Calculated properties

| Compound | Symmetry | Case | Theory | Volume [Å³/atom] | expt. |
|---|---|---|---|---|---|
| InGa2AsSb2 | P3m1 | -1.5% (10-10) biaxial strain | MS0 | 28.2 | - |
| Heusler ScCu2In | Fm-3m | +2% (001) biaxial strain | PBEsol | 16.0 | unstrained ScCu2In (Fm-3m): volume = 16.09 Å³/atom (diffraction) |
| Ca2Pt2Ga | C2/m | - | r2SCAN-L | 21.3 | - |
| cubic K2SiH6 | - | - | LDA | 11.7 | - |
| ZrTaC2 | P-3m1 | - | r2SCAN | 12.0 | - |
| Y2O2Te | I4/mmm | at p = 2.5 GPa | LDA | 17.5 | - |
| SnSi4 | C2/m | - | GFN1-xTB (tight binding) | 23.6 | - |
| Sc2InGaN4 | P2/m | +1.6% (001) biaxial strain | r2SCAN | 11.6 | - |
| TaAgCu2 | P4/mmm | - | PET-OMat-S (machine-learned potential) | 15.0 | - |
| Li2GeO3 | Cc | - | rigid-ion Morse (force field) | 10.9 | Li2GeO3 (Cmc21): volume = 10.66 Å³/atom (diffraction) |
| Li2BaCaSbAs | C2/m | - | MACE-MPA-0 (machine-learned potential) | 25.8 | - |
| AlGeS | R-3m | - | LDA | 21.6 | - |